Simulation summary

Within rSCAN, Pt3ZnO6 (Cmmm) is found to have a volume per atom of 11.3 Å³/atom. Within PET-OMat-S+D3(BJ) (machine-learned potential), VOF3 (P21/c) (+1.5% biaxial strain in the (010) plane) is found to have a volume per atom of 14.1 Å³/atom. In the lab, unstrained VOF3 (P21/c) shows a volume of 13.02 Å³/atom (183 K, diffraction).